Calculated properties

| Formula | Symmetry | Case | experiment | Method | Remark | Result |
|---|---|---|---|---|---|---|
| tetragonal Hf2CN | I4_1/amd, tetragonal | - | - | optPBE-vdW | - | average DOS within approximately ±0.4 eV of the Fermi level 0.220 states/eV per atom |
| tetragonal Pt2CuGa | I4/mmm, tetragonal | neutral point defect V_{Pt}, 32-atom cell, from the pure elements | - | DFT (LDA) | doubtful: it includes the strain energy of another functional's geometry | ΔEf 1.94 eV |
| AlB2-type hafnium diboride | P6/mmm, hexagonal | (11-20) face, 7.8 Å film | - | DFT-PBEsol | - | average DOS within approximately ±0.2 eV of the Fermi level 0.450 states/eV per atom |
| Ta2AlC MAX phase | P63/mmc | Co substituting for Al, 1 in 8 | - | PET-OMat-S (machine-learned potential) | - | energy of substitution 1.09 eV |
| zinc blende lithium chloride | - | (110) face, 11.5 Å film | bulk LiCl (Fm-3m): band gap 9.4 eV | DFT (r2SCAN) | - | computed minimum vertical band gap 6.639 eV |
| tetragonal LaHf2Ir2 | I4/mmm, tetragonal | - | - | PET-OMAD-S (machine-learned potential) | - | G_VRH 21.92 GPa; E_VRH 62.32 GPa; C11 202.8 GPa; C12 110.9 GPa; C13 96.50 GPa; C33 185.0 GPa |
| monoclinic Hf9Se2S16 | C2/m, monoclinic | close pair | - | rVV10 | - | E_int of the pair (< 0 for attraction) 0.015 eV |
| triclinic Mg4SnGe3N8 | P1, triclinic | - | - | PET-OMAD-S (machine-learned potential) | - | K0 143 GPa |
| tetragonal Sr2Ag2NiO2Se2 | I4/mmm, tetragonal | - | - | DFT-PBEsol | - | average DOS within approximately ±0.4 eV of the Fermi level 0.535 states/eV per atom; spin polarization ratio near the Fermi energy -38.97 %; highest spin magnetic moment among all atomic sites 0.592 μB |
| orthorhombic MoPd5Cu2 | Fmmm, orthorhombic | - | - | hybrid DFT (HSE06) | - | average DOS within approximately ±0.4 eV of the Fermi level 0.497 states/eV per atom |
| tetragonal Mg3Sc4Ru | P4/mmm, tetragonal | neutral point defect H_{i}, 32-atom cell, from the pure elements | - | DFT-PBEsol | - | ΔEf -0.70 eV |
| zinc-blende MgSe | F-43m | - | band gap 4.05 eV (zinc blende, 300 K) | hybrid DFT (HSE06) | - | computed widest band gap in the vicinity of the Fermi level 3.669 eV; computed energy separation between the highest filled and lowest empty states 3.669 eV |
| ScZr8 | - | (001) surface slab, about 9 Å thick | - | rev-vdW-DF2 | - | average DOS within approximately ±0.2 eV of the Fermi level 1.867 states/eV per atom |
| rhombohedral Fe3Ga2 | R-3m, rhombohedral | (11-20) face, 6.1 Å film | - | hybrid DFT (HSE06) | doubtful: the cells may be in different spin or electronic states, so their differences needn't come from the stated change | average DOS within approximately ±0.2 eV of the Fermi level 0.248 states/eV per atom; spin polarization ratio near the Fermi energy 13.79 %; highest spin magnetic moment among all atomic sites 3.087 μB |
| IrAg2Zn5 | C2/m | - | - | r2SCAN+rVV10 | - | average DOS within approximately ±0.4 eV of the Fermi level 0.278 states/eV per atom |
| orthorhombic SrCO3 (strontium carbonate) | Ama2, orthorhombic | (110) face, 10.7 Å film | - | hybrid DFT (HSE06) | - | surface energy per unit area 0.32 J m-2 |